* CaAlO2 (Imma): DFT (r2SCAN) V/N 12.9 Å³ per atom
* CaBi2SiO6 (Cmc21): DFT (r2SCAN) V/N 14.4 Å³ per atom
* BaTa3Zn5 (P-3m1): DFT (r2SCAN) V/N 20.8 Å³ per atom
* Mn2Co4Ga (P4mm): DFT (r2SCAN) V/N 11.6 Å³ per atom
* GdAlO2 (P4/mmm): DFT (r2SCAN) V/N 12.5 Å³ per atom
* Nb3N (P-6m2): DFT (r2SCAN) V/N 15.1 Å³ per atom
* Rh2SbTe6 (Pmn21): r2SCAN+rVV10 V/N 26.9 Å³ per atom
* CsInSiO4 (R-3): r2SCANh V/N 19.6 Å³ per atom
* KScTeS (R3m): r2SCAN+rVV10 V/N 27.0 Å³ per atom
* ZrTa2C2 (Cm): DFT (r2SCAN) V/N 13.7 Å³ per atom
* Ba2TiSi2O8 (P4bm): hybrid DFT (HSE06) V/N 14.7 Å³ per atom; vs experiment: volume 14.54 Å³/atom (diffraction)
* CuHfTaTe5 (P21/m): r2SCAN+rVV10 V/N 28.0 Å³ per atom
* HfInBiSe (Cm): r2SCAN+rVV10 V/N 25.3 Å³ per atom
* ZnFeO2 (Cm): r2SCAN+U V/N 12.1 Å³ per atom
* RuRhInSb4 (Pc): r2SCAN+rVV10 V/N 22.5 Å³ per atom
* Cs2NaAlBi2 (Ibam): DFT (r2SCAN) V/N 39.6 Å³ per atom